DFT-PBEsol run on Ti2SiGe (Pmmm), +1.5% biaxial strain in the (001) plane (remark: doubtful) finished: elastic strain energy = 4.529 meV/atom
DFT-PBE run on SnSi2O6 (C2), -1% uniaxial strain along [100] finished: lattice parameter a = 9.269 Å, cell length b = 4.971 Å, lattice parameter c = 5.786 Å, volumetric mass density = 3.375 g/cm^3, mean nearest-neighbour distance = 1.669 Å, minimum first-shell distance around Si = 1.630 Å
SCAN run on hcp gold finished: volume per atom = 17 Å³ per atom; vs measured: volume 17.77 Å³/atom (diffraction)
DFT (LDA) run on ordered ZnGe1.5Sn1.5O4 (P4mm, #99) (remark: doubtful: it includes the strain energy of another functional's geometry) finished: formation energy = -1.3 eV/atom
DFT-PBEsol run on ordered In0.25Ga0.5Al0.25P (Cm, #8) finished: lattice parameter a = 14.58 Å, cell length b = 3.915 Å, lattice parameter c = 6.777 Å, volumetric mass density = 3.924 g/cm^3, mean nearest-neighbour distance = 2.378 Å, angle between the a and c axes of the conventional cell = 117.6 degrees
DFT-PBE run on Ir5CoAl6 (Cmmm, #65) finished: volume per atom = 13 Å³ per atom
DFT (LDA) run on Ru4Cu3Al3 (C2/m, #12) finished: average DOS within approximately ±0.2 eV of the Fermi level = 0.797 states/eV per atom
DFT-PBEsol run on HfTi2NbN4 (P4mm, #99), (100) biaxial strain, ε = +0.75% finished: average DOS within approximately ±0.2 eV of the Fermi level = 0.400 states/eV per atom, elastic strain energy = 1.923 meV/atom, average in-plane stress (tensile positive) = 4.252 GPa
DFT-PBE run on 4H-SiC (P63mc), -0.8% biaxial strain in the (0001) plane finished: ε(0) = 10; vs measured: unstrained SiC (4H, P63mc): static permittivity 9.7 (300 K)
spline MEAM (force field) run on Ti (P6/mmm) finished: bulk modulus B = 111 GPa; vs measured: bulk modulus 138 GPa (ω)
DFT-PBEsol run on Th3In5 (Cmcm, #63) finished: volume per atom = 27 Å³ per atom
DFT-r2SCAN run on cubic RbGeBr3 (Pm-3m) finished: lowest zone-centre optic mode frequency (negative when imaginary) = -88.97 cm⁻¹